MACE-MPA-0+D3(BJ) (machine-learned potential) gives Cd3Se2Te [P3m1, No. 156] ((0001) biaxial strain, ε = +3%) an average volume per atom of 32.0 Å3/atom.
r²SCAN predicts that MnNiP [P-62m, No. 189] ((0001) biaxial strain, ε = +1.6%) has a net magnetization of 1.09 μB/atom.
SevenNet-0 (machine-learned potential) predicts that TiHI [P63/mmc] has an average volume per atom of 23.8 Å3/atom.
GGA-PBE gives CoTe [P6_3/mmc, No. 194] (remark: doubtful) an E_form of 0.03 eV atom⁻¹. When it is measured, the formation enthalpy is -38 kJ/mol (298 K).
GGA-PBE gives Nb2VN3 [Pmn2_1, No. 31] an average volume per atom of 10.2 Å3/atom.
MACE-MPA-0 (machine-learned potential) predicts that Sr2RuSnO6 [P4/mmm, No. 123] (at 8 gigapascals) (remark: not the ground state) has an average volume per atom of 12.7 Å3/atom.
GW (G₀W₀@PBE) gives TiSi2GeO8 [P-1] (on the lattice of SnSi2GeO8) a calculated Eg (direct) of 3.562 eV.
PET-OMat-S (machine-learned potential) predicts that zincblende ZnS ((001) biaxial strain, ε = -1.2%) (remark: without LO-TO splitting) has a highest Γ-point phonon frequency of 267 cm^-1. When unstrained ZnS (F-43m) is measured, the highest zone-centre phonon is 277 cm⁻¹ (Raman scattering at room temperature).
GGA-PBEsol gives CsLiMoO4 [Cm, No. 8] (remark: doubtful) a mh* (harmonic average over directions) of 7.274 m0.
r²SCAN predicts that Cd4HgSe5 [P3m1, No. 156] ((0001)-plane biaxial strain: +2.4%, cell clamped out of plane) has a ⟨dNN⟩ of 2.701 angstrom, a shortest center-to-vertex distance in the Se coordination polyhedron of 2.696 angstrom and a d_max from Se to its first coordination shell of 2.725 angstrom.
CHGNet 0.3.0 (machine-learned potential) gives HfO2 [P4_2/nmc, No. 137] ((001)-plane biaxial strain: +2%, cell clamped out of plane) (remark: without LO-TO splitting) a highest Γ-point phonon frequency of 582 cm^-1. Experiment gives unstrained HfO2 (P21/c) a highest zone-centre phonon of 773 cm⁻¹ (Raman scattering).
PBE+U predicts that Mg2V3FeO8 [C2/m, No. 12] has a net magnetization of 0.21 μB/atom.
rev-vdW-DF2 predicts that PtPdSe4 [P2_1/c, No. 14] (uniaxial strain ε = -1% along [001]) has an average volume per atom of 22.2 Å3/atom.
DFT-LDA gives Mg8S4Se3Te [P3m1] a calculated Eg (direct) of 0.909 eV.
PW91 gives WN [P6_3mc, No. 186] an average volume per atom of 11.9 Å3/atom. As measured, WN (P-6m2) has a volume of 10.23 Å³/atom (diffraction).
GGA-PBE gives SnSi9 [R3m] (on the lattice of GeSi9) a mean density of states in a window of roughly ±0.2 eV centred on EF of 0.080 states/eV per atom.
GGA-PBEsol gives Pb2ZrTiO6 [P4mm, No. 99] (remark: doubtful) an effective mass of electrons of 0.82 m0.
TPSS predicts that MnP-type NiSi [Pnma, No. 62] (at 10 gigapascals) has a mean density of states in a window of roughly ±0.2 eV centred on EF of 0.230 states/eV per atom.
GGA-PBEsol gives Cr2SeTe [P-6m2, No. 187] a mean density of states in a window of roughly ±0.2 eV centred on EF of 0.739 states/eV per atom, an average Fermi velocity of 3.327 10⁵ m/s, a DOS spin polarization near EF of 40.60 % and a maximum local spin moment of 3.239 Bohr magnetons.
PBE+D3(BJ) gives Mo4Se3S5 [Cm, No. 8] ((100)-plane biaxial strain: -3.6%, cell clamped out of plane) (remark: doubtful) an effective mass of electrons of 0.43 m0.
GFN1-xTB (tight binding) predicts that 2H-SiC [P63mc] (-1.5% uniaxial strain along [11-20]) has an average volume per atom of 11.2 Å3/atom. Experimentally, unstrained SiC (P63mc) has a volume of 10.34 Å³/atom (diffraction).
vdW-DF predicts that BaPbO3 [Imma] (started as Imma) has a ΔE relative to Pm-3m of -42.06 meV/atom.
GGA-PBEsol gives Cd7HgSe6Te2 [Amm2, No. 38] (remark: doubtful: the gap is so narrow that the bands may be crossed or inverted) a calculated Eg (direct) of 0.141 eV.
GGA-PBE gives Ba2SnS4 [Ama2, No. 40] a mh* (harmonic average over directions) of 0.762 m0.